Calculated properties

tetragonal Al5Ni [P4/mmm, No. 123]
functional: DFT-r2SCAN
energy of formation: -0.2 eV/atom

cubic silver oxide [Fm-3m, No. 225]
functional: PBEsol0
volume: 15 Å³/atom
experimental value: Ag2O (Pn-3m): volume 17.98 Å³/atom (diffraction)

CsCl-type AgSc
functional: DFT-PBEsol
volume: 19 Å³/atom
experimental value: volume 19.86 Å³/atom (diffraction)

rhombohedral Au3Co [R-3m, No. 166]
functional: OFR2
net moment: 0.5 μB/atom

Ta6PdSb [Pm-3]
functional: DFT-r2SCAN
density: 15.28 g/cm³
mean distance to the nearest neighbour: 2.675 Å
lattice constant a: 5.227 Å
mean distance from the Ta site to its 14 nearest neighbours: 3.037 Å

thortveitite (scandium disilicate), under uniaxial strain of -0.5% in the [001] direction
functional: B1WC
calculated band gap: 6.1 eV

rhombohedral ordered Cd0.6Mg0.4Se [R3m, No. 160], sheared by +3.6% between the [1-100] and [11-20] axes
functional: PET-OMat-S+D3(BJ) (machine-learned potential)
energy relative to the unstrained cell: 1.900 meV/atom
shear stress: 0.610 GPa

orthorhombic indium(I) bromide [Cmcm, No. 63]
functional: DFT-r2SCAN
volume: 33 Å³/atom
experimental value: volume 32.67 Å³/atom (diffraction)

Ag3VS2Se2 [Cmm2]
functional: RS-DDH
calculated band gap: 1.9 eV

Zn2Hg4TeSe5 [Cm]
functional: DFT-r2SCAN
energy of formation: -0.4 eV/atom

Ni5SnSb [P4/mmm]
functional: DFT-r2SCAN
energy of formation: -0.1 eV/atom

zinc-blende boron phosphide
functional: DFT-HSE06
calculated smallest direct gap: 4.383 eV
experimental value: BP (F-43m): smallest direct gap 4.25 eV (film, photo- and electroreflectance)

rhombohedral CIrV2 [R3m, No. 160]
functional: PET-OMat-S (machine-learned potential)
elastic constant C44: 111.0 GPa
Poisson's ratio (Hill average): 0.278
longitudinal speed of sound in a polycrystal: 6.347 km/s
transverse speed of sound in a polycrystal: 3.522 km/s
elastic Debye temperature: 516.1 K

B2 NiAl [Pm-3m]
functional: HSEsol
volume: 12 Å³/atom
experimental value: volume 11.96 Å³/atom (diffraction)

tetragonal AgAuRu4Y6 [I4/mmm, No. 139]
functional: DFT-HSE06
density of states within about 0.4 eV of the Fermi level: 0.400 states/eV per atom
shear modulus (Hill average): 45.68 GPa
Young's modulus (Hill average): 118.9 GPa
highest zone-centre vibration of the computed cell: 214.9 cm⁻¹
Poisson's ratio (Hill average): 0.301
longitudinal speed of sound in a polycrystal: 4.407 km/s

Ga4NP2As [P-4m2]
functional: vdW-DF3-opt1
remark: doubtful: it includes the strain energy of another functional's geometry
energy of formation: -0.3 eV/atom